crystal & symmetry & system & expt. & functional & remark & result \\
\hline
Ga₅P₂As₂Sb & I4̄m2 & +2.4% biaxial strain parallel to (001) & - & DFT-PBEsol & - & lattice constant a 4.104 Å; c lattice constant 27.60 Å; mass density 4.873 g/cm^3; average nearest-neighbor distance ⟨d_NN⟩ 2.457 Å; shortest center-to-vertex distance in the As coordination polyhedron 2.473 Å; longest As bond length in the first coordination shell 2.473 Å \\
SrPbNi₄O₆ & Cmmm & - & - & DFT-PBE & - & magnetization M 0.15 μB/atom \\
RuNiGeSi & Pm & - & - & MACE-MPA-0 (machine-learned potential) & - & E_form -0.42 eV/atom \\
WMo₃S₈ & P6̄m2 & -1.5% uniaxial deformation along [112̄0] & - & PET-OMAD-S+D3(BJ) (machine-learned potential) & - & average volume per atom 16.2 Å^3/atom \\
Hg₅S₂Se₂Te & Imm2 & - & - & DFT-PBEsol & - & average volume per atom 28.5 Å^3/atom \\
TiVO₄ & P4̄2₁m & - & - & DFT-PBE & - & lattice constant a 4.612 Å; c lattice constant 5.837 Å; mass density 4.355 g/cm^3; average nearest-neighbor distance ⟨d_NN⟩ 1.904 Å \\
WCu & Pm3̄m & - & - & MACE-MPA-0 (machine-learned potential) & - & average volume per atom 13.7 Å^3/atom \\
TiW₂N₃ & I4/mmm & keeping the ZrW₂N₃ lattice & - & DFT-PBEsol & - & DOS near E_F (about ±0.2 eV) 0.587 states/eV per atom \\
w-BN & P63mc & - & BN (F-43m): volume 5.91 Å³/atom (diffraction) & DFT-PBE & - & average volume per atom 6.0 Å^3/atom \\
InAlSb₂ & R3m & +6.75% shear, axes [11̄00] and [0001] & - & DFT-r2SCAN & without LO-TO splitting & highest optical phonon frequency at Γ 310 1/cm \\
Y₂TaNbO₈ & C2 & -1.2% uniaxial deformation along [100] & - & DFT-PBEsol & - & average volume per atom 12.0 Å^3/atom \\
2H delafossite CuInO₂ & - & - & - & r2SCAN+D4 & - & calculated E_g (direct) 1.214 eV \\